DFT results

| Crystal | Space group | Case | Functional | Remark | Result | experiment |
|---|---|---|---|---|---|---|
| ScTe | Fm-3m, No. 225 | - | PBEsol | without LO-TO splitting | maximum zone-center phonon frequency (no LO-TO splitting) 211 cm^-1 | - |
| K2HN | R3m, No. 160 | - | SevenNet-0 (machine-learned potential) | - | atomic volume 21 Å³ per atom | - |
| FeSi-type OsSi | - | - | PET-MAD-S 1.6 (machine-learned potential) | - | minimum optical phonon frequency ω_min at the Γ point (imaginary modes negative) 106.6 cm^-1 | - |
| zeta′-Au5Sn | - | -3% uniaxial strain along [1-100] | LDA | - | N(E) within ~0.2 eV of EF 0.248 states/eV per atom; strain-induced change in total energy 5.664 meV atom⁻¹; uniaxial normal stress (compression negative) -3.937 GPa | - |
| W3MoO12 | Cm, No. 8 | +1.2% uniaxial strain along [100] | PET-OMat-S (machine-learned potential) | - | atomic volume 14 Å³ per atom | - |
| fluorite-type Al2Cu | Fm-3m | - | PBE+D3(BJ) | - | atomic volume 16 Å³ per atom | Al2Cu (I4/mcm): volume 14.96 Å³/atom (diffraction) |
| Cd3Zn2S3Se2 | Cm, No. 8 | +2.25% shear strain between [001] and [010] | PBEsol | - | orientationally averaged effective hole mass (harmonic average) 0.254 mₑ; strain-induced change in total energy 0.658 meV atom⁻¹; tangential stress 0.407 GPa | - |
| Na2NdBiSb | P4/nmm, No. 129 | - | PBEsol | - | calculated band gap Eg 0.0 eV | - |
| Cu3V2Sb4 | P63/mmc, No. 194 | -2.25% uniaxial strain along [1-100], other dimensions held | SevenNet-0 (machine-learned potential) | - | strain-induced change in total energy 4.999 meV atom⁻¹; uniaxial normal stress (compression negative) -3.925 GPa | - |
| Sc2GaN3 | P-3m1, No. 164 | +1.2% biaxial strain in the (0001) plane | LAK | - | calculated Eg^dir 2.630 eV | - |
| Zr4TaC5 | I4/mmm | - | PBEsol | - | length of lattice vector a 3.270 Å; lattice parameter c 23.09 Å; calculated density 8.152 g/cm^3; mean distance to the closest neighbouring atom 2.273 Å; minimum first-shell distance around C 2.216 Å; first-shell C bond distance (max.) 2.389 Å | - |
| ZnTe | - | sheet | r2SCAN+rVV10 | - | valence band maximum below the vacuum level 5.3 eV | - |
| AgPtMnF6 | Cc, No. 9 | - | PBE+U | - | net magnetization 0.0 μB/atom | - |
| Mn2NiSn | Ama2, No. 40 | - | LAK | - | calculated band gap Eg 0.0 eV | - |
| WReS2Te2 | P-6m2, No. 187 | - | r2SCAN+D3(BJ) | - | atomic volume 22 Å³ per atom | - |
| GaSe | - | sheet, +2% biaxial strain in its plane | LDA | - | electron affinity 4.3 eV | - |